Simulation summary

Crystal & Symmetry & System & measured & Theory & Remark & Result \\
\hline
orthorhombic MnPd$_{5}$ & Amm2 & +0.75% uniaxial strain parallel to [100] & - & HSE06 & - & computed bandgap energy 0.00 eV \\
tungsten disulfide (WS$_{2}$) & - & two-dimensional (2D) nanosheet & - & LDA & - & ionization potential 5.93 eV \\
triclinic C$_{10}$H$_{14}$O$_{4}$Pt & P$\bar{1}$ & - & - & optB88-vdW & doubtful & direction-averaged hole mass m$_{h}$ (harmonic mean) 2.365 m0 \\
tetragonal BaCaMnCoO$_{5}$ & I4/mmm & +2% uniaxial strain parallel to [001] & - & PBEsol & doubtful & energy relative to the unstrained structure 2.259 meV atom⁻¹; tension-positive uniaxial stress 3.149 GPa \\
tetragonal LaCuNb$_{2}$O$_{7}$Cl & P4/mmm & - & - & PBEsol+SOC & - & N(E) within ~0.4 eV of E$_{F}$ 0.173 states/eV per atom; maximum spin magnetic moment on a single atom 0.321 μ_B; magnitude of the largest atomic orbital magnetic moment 0.012 μ_B \\
SrCaIrPtSn4 & Amm2 & +1% biaxial strain in the (001) plane & - & PET-OMat-S (machine-learned potential) & - & energy relative to the unstrained structure 1.801 meV atom⁻¹; average in-plane stress (tensile positive) 1.184 GPa \\
rhombohedral tellurium (Te) & R$\bar{3}$ & under 1.5 GPa pressure & Te (P3121) at ambient pressure: volume = 34.00 Å³/atom (diffraction) & rev-vdW-DF2 & - & V/N 32.3 Å³ per atom \\
orthorhombic niobium disilicide (NbSi$_{2}$) & Cmcm & - & NbSi2 (P6222): Debye temperature = 688 K (from elastic constants, resonant ultrasound) & PBEsol & - & Θ$_{D}$ (elastic) 537.4 K \\
rhombohedral Mg$_{7}$Se$_{5}$Te$_{2}$ & R3m & +2% [11$\bar{2}$0] uniaxial strain, lateral dimensions fixed & - & HSE06 & - & computed minimum direct energy gap 2.374 eV \\
triclinic ordered Ir$_{2}$Te$_{1.25}$S$_{1.75}$ & P1 & -1.2% biaxial strain parallel to (001) & - & r2SCAN & - & photon energy at which the absorption coefficient reaches 10 μm⁻¹ 1.129 eV; reflectance at 589 nm 48.96 %; n(589 nm) 4.504; extinction coefficient κ (λ = 589 nm) 2.237; n(193 nm) 1.873; extinction coefficient κ (λ = 193 nm) 2.130 \\
CaCdPH & P63mc & +2% biaxial strain in the (0001) plane, other dimensions held & - & r2SCAN & - & computed minimum direct energy gap 1.652 eV \\
HfPd2In & P4/mmm & +1.5% uniaxial strain along [100] & - & PBEsol & - & N(E) within ~0.2 eV of E$_{F}$ 0.508 states/eV per atom; Fermi velocity averaged over the Fermi surface 4.099 10⁵ m/s; energy relative to the unstrained structure 1.084 meV atom⁻¹; tension-positive uniaxial stress 1.082 GPa \\